YFeAlSi2 (P3m1) by DFT-r2SCAN → computed band-gap energy 0.00 eV
MnAlO3 (No. 62) by DFT-HSE06 → computed band-gap energy 3.36 eV
CeTh2P2N2 (No. 166) by DFT-HSE06 → computed band-gap energy 1.57 eV
Sc3InSe6 (No. 141) by r²SCAN+rVV10 → computed band-gap energy 0.74 eV
Li2IrTeSe5 (P21/c) by r²SCAN+rVV10 → computed band-gap energy 0.00 eV
TlCu2AsS4 (No. 121) by DFT-HSE06 → computed band-gap energy 1.33 eV
NiIrCl5 (C2/m) by r²SCAN+U+rVV10 → computed band-gap energy 1.85 eV
SnMo2O6 (No. 65) by r²SCAN+U+rVV10 → computed band-gap energy 0.00 eV
PdSiS3 (C2/m) by DFT-HSE06 → computed band-gap energy 2.32 eV
MgHfF6 (No. 225) by DFT-HSE06 → computed band-gap energy 9.73 eV
LaBiRuO5 (P4/nmm) by r²SCAN+rVV10 → computed band-gap energy 0.15 eV
Be(NO3)F (No. 24) by an optimally tuned hybrid → computed band-gap energy 9.23 eV
TcFe2B (No. 82) by DFT-r2SCAN → computed band-gap energy 0.00 eV
MnMo2O7 (No. 15) by DFT-HSE06 → computed band-gap energy 3.05 eV
Tl2Hg3Te4 (C2/c) by r²SCAN+rVV10 → computed band-gap energy 0.96 eV [measured: optical gap = 0.9 eV (at an unstated temperature)]
Nb2Tc (No. 139) by DFT-r2SCAN → computed band-gap energy 0.00 eV